Calculated properties

KBrO3 in R3m / r²SCAN / average volume per atom 16.9 A^3/atom; vs experiment: volume = 16.95 Å³/atom (diffraction)
NaBP2O7 in Aem2 / r²SCAN, on the structure from r²SCAN+rVV10, of the electrons alone, at long wavelengths / index of refraction computed with r²SCAN 1.459 / r²SCAN-calculated refractive index anisotropy Δn 0.022
orthorhombic GeNi / r²SCAN, from the optical spectrum / free-carrier plasma frequency ω$_p$ 5.13 eV
ClLi$_4$N in R$\bar{3}$m / r²SCAN / ρ$_{calc}$ 1.71 g cm⁻³ / E$_{compound}$ − E$_{competing}$ phases -8 meV atom⁻¹
Ge$_2$LiN$_3$ in Cmc2$_1$ / r²SCAN / total magnetic moment per atom 0.00 Bohr magnetons per atom
NaGe2N3 in Cmc21 / r²SCAN / average volume per atom 12.2 A^3/atom
F$_6$GaLu in P4$_2$/mcm / r²SCAN / ρ$_{calc}$ 6.51 g cm⁻³ / E$_{compound}$ − E$_{competing}$ phases 60 meV atom⁻¹ / cohesive energy 5.14 eV per atom
Cs2CuPdI5 in Pmm2 / r²SCAN+rVV10 / ρ$_{calc}$ 5.18 g cm⁻³ / E$_{compound}$ − E$_{competing}$ phases 30 meV atom⁻¹ / cohesive energy 2.84 eV per atom
RbTa(PO4)2 in C2/m / r²SCAN, of the electrons alone, at long wavelengths / birefringence Δn 0.100 / refractive index 1.687
RhBe2Zn in Fm-3m / r²SCAN / average volume per atom 10.6 A^3/atom
LiSn in P4/mmm / r²SCAN / total magnetic moment per atom 0.00 Bohr magnetons per atom
AlCaGa in Pnma, wavelength: 260, thickness: 10 / r²SCAN, from the optical spectrum / free-carrier plasma frequency ω$_p$ 2.88 eV